We ran r2SCAN on Ti6Al2CO in Fm-3m and found that its net moment is 0.0 μB per atom.
We ran r²SCAN+U on Ni2Mn3O8 in P-1 and found that its largest atomic moment is 2.56 μB, its magnetisation is 0.46 T and its lead of parallel spins over the best other order is -48 meV per magnetic atom.
Experiment gives Bi2TeSe2 (R-3m) a volume of 29.43 Å³/atom (diffraction). We ran r²SCAN+rVV10 on Bi2TeSe2 in P3m1 and found that its volume is 32 Å³ per atom.
We ran HSE06 on InGeTe3 in R-3 and found that its computed least direct gap is 1.28 eV.
When TlPd2Se3 in P-3m1 is calculated with HSE06, the computed band gap is 0.0 eV.
When Ac2MgS4 in Fddd is calculated with r2SCAN, the density is 4.79 g/cm³, the energy above competing phases is 131 meV/atom and the cohesive energy is 5.10 eV/atom.
When K3CuGe4 in Pmmn is calculated with PBE, the density is 3.24 g/cm³ and the cohesive energy is 2.84 eV/atom.
When CuMnO3 in Im-3 is calculated with the learned potential PET-OMATPES, at its own relaxed structure and not DFT's, the volume in a learned potential, at its own relaxed structure is 9.08 Å³ per atom, the formation energy in a learned potential, at its own relaxed structures is -1.428 eV per atom and the energy above rivals in a learned potential, at its own relaxed structures is 73 meV per atom.
In experiments on Na2La2Ti3O10 (I4/mmm), the band gap is 3.5 eV (powder). When Na2La2Ti3O10 in I4/mmm is calculated with PBE, the computed band gap is 2.2 eV.
We ran derived from G0W0 from HSE06 on NaCl-type MgSe and found that its widening of HSE06's gap by G0W0 is 1.04 eV.
When Ti12O7 in R-3 is calculated with r2SCAN, the density is 5.19 g/cm³, the energy above competing phases is 26 meV/atom, the cohesive energy is 6.14 eV/atom and the states at Fermi level is 0.22 per eV per atom.
When FeNiBe6 in Pmmm is calculated with r2SCAN, the volume is 8 Å³ per atom.
When Na2PtBr6 in Fm-3m is calculated with HSE06, the computed band gap is 1.9 eV.
When Ti2NbBi in Ama2 is calculated with r2SCAN, the density is 8.75 g/cm³, the cohesive energy is 4.65 eV/atom and the states at Fermi level is 0.74 per eV per atom.
Measurements on KF (Fm-3m) find a volume of 19.11 Å³/atom (diffraction). We ran PBE on rocksalt KF and found that its volume is 20 Å³ per atom.
When Ra2DyBiO6 in Fm-3m is calculated with HSE06 (remark: 4f levels left out), the computed least direct gap is 3.78 eV.